First-principles data

Task: estimate the LDA result for NbSe2 (R-3m).
Answer: volume per atom 20.8 Å3/atom
Experimentally, NbSe2 (P-6m2) has a volume of 21.56 Å³/atom (diffraction).

Task: estimate the OFR2 result for CaAg2Ge2 (I4/mmm) (+1% uniaxial strain along [110]).
Answer: volume per atom 19.9 Å3/atom
Experiment gives unstrained CaAg2Ge2 (I4/mmm) a volume of 20.49 Å³/atom (diffraction).

Q: What does PBEsol give for CaNiZn4 (P-6m2)?
A: The volume per atom is 15.9 Å3/atom.

Q: What does vdW-DF-cx give for Fe2PSiSr (I4mm)?
A: The volume per atom is 16.0 Å3/atom.

Q: What does LDA give for IrSbTe (P213)?
A: The volume per atom is 21.3 Å3/atom.

Q: What does mBEEF give for Hf2MgTi (P4/mmm)?
A: The volume per atom is 20.4 Å3/atom.

Q: What does vdW-DF3-opt1 give for Cd4HgSe5 (R3m) (at a pressure of 8 GPa)?
A: The volume per atom is 25.5 Å3/atom.

Q: What does MACE-MPA-0 (machine-learned potential) give for AuF6Fe (R-3)?
A: The volume per atom is 15.3 Å3/atom.